First-principles data

compound, space group, case, measured, method, remark, result
LiSbSe2(010) surface, #8, d_slab = 11.2 Å, -, HSE06@PBE, -, E_vac − E_VBM 4.8 eV
InScYN3, #156, "V_{Y}×, relative to the pure elements, supercell of 24 atoms", -, DFT (LDA), -, formation energy E_f 8.9 eV
Ir6Ru, #12, "V_{Ir}× (next to 11 Ir and 1 Ru), 28-atom host supercell", -, DFT-PBEsol, -, DOS within ~0.4 eV of EF 0.952 states/eV per atom
MgBaF2Cl2, #8, "O_{Cl} (site 2 of 4), 1 in every 8 substituted", -, HSE06@PBE, doubtful, calculated largest spacing between adjacent energy levels near the Fermi level 3.574 eV
CuSnO2, #99, "2D sheet, 2-layer stack", -, rVV10, -, cleavage energy Ecl 0.4 J/m^2
WCoP, #62, -, -, BLYP, -, DOS within ~0.4 eV of EF 0.609 states/eV per atom
ordered Ga0.75Al0.25P0.75As0.25, #156, "Al_{P}× (next to 1 Al and 3 Ga), relative to the pure elements, supercell of 32 atoms", -, DFT-r2SCAN, doubtful, formation energy E_f 3.3 eV
GaInO3, #155, "N_{O} (next to 2 Ga), 1 in every 24 substituted", -, PBE+D4, -, calculated ε(lowest unoccupied) − ε(highest occupied) 0.636 eV
NaLiAl2O4, C2221, -, -, DFT-PBE, -, E_f -2.6 eV per atom
MnNbGe4, -, "film with its surfaces parallel to the (100) planes, ~8 Å slab cut parallel to the {001} planes of the tetragonal parent structure", -, DFT-PBE, -, a-axis length 3.383 angstrom; cell length b 6.552 angstrom; average nearest-neighbor distance 2.636 angstrom; distance between the outermost atomic planes 6.813 angstrom
aluminium monoselenide (AlSe), #12, "2D sheet, 3-layer stack", -, rev-vdW-DF2, -, CBM depth below vacuum 3.8 eV
Pt2Mo-type Ni2V, #71, -, -, DFT-PBEsol, -, DOS within ~0.2 eV of EF 0.888 states/eV per atom; average band velocity magnitude at EF 3.358 10⁵ m/s
GeSc2SeTe3, Imm2, -, -, DFT-HSE06, -, calculated energy gap 1.0 eV
PbSi5Ge6, P3m1, "Sb substituting for Ge (site 2 of 6), 1 in 18", -, DFT (LDA), doubtful, DOS within ~0.4 eV of EF 0.208 states/eV per atom
In3Al3P5As, P3m1, "neutral Al vacancy (site 2 of 3), 36-atom cell, from the pure elements", -, SevenNet-l3i5 (machine-learned potential), -, formation energy E_f 4.0 eV
NbTaHfC3(010) surface, #44, d_slab = 9.0 Å, -, r2SCAN+rVV10, -, vacuum work function 3.5 eV
chalcopyrite copper gallium selenide, -, "Cu_{Se}×, relative to the pure elements, supercell of 32 atoms", -, DFT-PBE, -, formation energy E_f 2.8 eV
In2SiGeO7, #8, -, -, MACE-MPA-0 (machine-learned potential), -, Voigt–Reuss–Hill shear modulus 51.87 GPa; E_Hill 137.2 GPa; max. Γ phonon freq. (computed cell) 1009 cm-1; enthalpy of mixing ΔH_mix from the C2/m end members In2Ge2O7 and In2Si2O7 4.514 meV per atom
PtCoFe6, #123, "Al_{Co}, 1 in every 4 substituted", -, DFT-PBEsol, -, a-axis length 4.046 angstrom; lattice parameter c 5.783 angstrom; mean distance between the dopant and its 8 nearest neighbours 2.490 angstrom; volume change per atom 0.453 %
tin monocarbide (SnC), #156, "B_{C} (site 1 of 3), 1 in every 12 substituted", -, DFT-r2SCAN, -, DOS within ~0.4 eV of EF 0.083 states/eV per atom
CoNi, R-3m, -, "CoNi (Fm-3m): ordered moment 1.8 μB (for Co, neutron diffraction)", DFT-PBEsol, -, DOS within ~0.2 eV of EF 1.085 states/eV per atom; average band velocity magnitude at EF 3.423 10⁵ m/s; spin polarization P close to the Fermi level -71.43 %; maximum local spin moment 1.618 Bohr magnetons
LiSbTi2S6, R3, "neutral Li-on-Ti antisite (site 2 of 2), 30-atom cell, from the pure elements", -, MACE-MPA-0 (machine-learned potential), -, formation energy E_f 2.6 eV
YLa3(0001) surface, #194, d_slab = 12.0 Å, "bulk La0.75Y0.25 (alloy, dhcp, P63/mmc): band gap 0 eV (a metal, no gap)", DFT-PBEsol, -, calculated energy gap 0.0 eV
SiGe3C4, P-43m, -, -, DFT-HSE06, -, calculated largest spacing between adjacent energy levels near the Fermi level 2.531 eV; calculated ε(lowest unoccupied) − ε(highest occupied) 2.531 eV
BiAsSe2Te, #160, -, -, HSE06@PBE, -, calculated minimum direct energy gap 0.766 eV
ordered In0.75Al0.25Te, #63, -, -, DFT-PBE, -, volume per atom 33 Å3/atom
α-caesium antimony chloride, #150, -, "optical gap 2.86 eV (single crystal, 295 K, UV-vis absorption edge)", DFT-HSE06, -, calculated largest spacing between adjacent energy levels near the Fermi level 2.869 eV; calculated ε(lowest unoccupied) − ε(highest occupied) 2.869 eV
ordered Mg0.5Cd0.5F2, #65, -, -, HSE06@PBE, -, calculated energy gap 6.3 eV
SnTiS2Se2, #8, "2D sheet, 1L", -, PBE+D3(BJ), -, N(EF) 0.192 states/eV per atom
InKTe2, #140, "Ti_{In}, 1 in every 8 substituted", -, DFT-HSE06, -, calculated ε(lowest unoccupied) − ε(highest occupied) 1.538 eV; net spin magnetization integrated over the cell 1 Bohr magnetons; maximum local spin moment 0.879 Bohr magnetons
PtBaSi3, #107, "V_{Pt}×, relative to the pure elements, supercell of 25 atoms", -, optB88-vdW, doubtful: it includes the strain energy of another functional's geometry, formation energy E_f 3.3 eV
cadmium(II) oxide (CdO), #225, "(110) surface plane, d_slab = 10.0 Å", -, PBE+D3, -, vacuum work function 4.9 eV